Benchmark for TiBr4 (Pa-3)

Formation energy: calculated: DFT (r2SCAN) -1.377 eV/atom; DFT (LDA) -1.117 eV/atom; r2SCAN+rVV10 -1.333 eV/atom; r2SCAN+D3 -1.331 eV/atom; hybrid DFT (HSE06) -1.362 eV/atom; MACE-MPA-0 (a learned potential that was trained on PBE), at its own relaxed structure and not DFT's -1.233 eV/atom; rev-vdW-DF2 -1.188 eV/atom; DFT (PBE) -1.241 eV/atom; r2SCAN-L -1.322 eV/atom; optB86b-vdW -1.182 eV/atom; DFT (PBEsol) -1.157 eV/atom; BEEF-vdW, with its ensemble's spread -1.268 eV/atom; PBE+D3 -1.138 eV/atom; PBE0 -1.369 eV/atom | expt.: -619 kJ/mol, or -1.28 eV/atom (formation enthalpy, cubic); -616.7 kJ/mol, or -1.278 eV/atom (formation enthalpy, 298 K)
Volume: calculated: PBE+D3 34.51 Å³/atom; DFT (PBEsol) 36.9 Å³/atom; BEEF-vdW 41.67 Å³/atom; DFT (PBE) 48.69 Å³/atom; PBE0 47.63 Å³/atom; vdW-DF2 37.58 Å³/atom; DFT (r2SCAN) 37.87 Å³/atom; OFR2 34.42 Å³/atom; r2SCAN-L 36.71 Å³/atom; hybrid DFT (HSE06) 46.74 Å³/atom; rVV10 33.76 Å³/atom; rev-vdW-DF2 34.53 Å³/atom; DFT (LDA) 30.73 Å³/atom; vdW-DF-cx 35.61 Å³/atom | expt.: 35.67 Å³/atom (diffraction)
Lattice constant a: calculated: PBE0 12.4 Å; DFT (PBE) 12.49 Å; PBE+D3 11.13 Å; r2SCAN+D3 11.16 Å; hybrid DFT (HSE06) 12.32 Å; DFT (LDA) 10.71 Å; OFR2 11.12 Å; r2SCANh 11.49 Å; r2SCAN+rVV10 11.08 Å; DFT (PBEsol) 11.39 Å; DFT (r2SCAN) 11.48 Å; r2SCAN0 11.49 Å; vdW-DF2 11.46 Å; BEEF-vdW 11.86 Å | expt.: 11.25 Å (cubic, SnI4 type); 11.27 Å (D1_1 (SnI4 type), diffraction)
Cohesive energy: calculated: r2SCAN+rVV10 3.5 eV/atom; DFT (r2SCAN) 3.37 eV/atom | expt.: 3.13 eV per atom (heats of formation)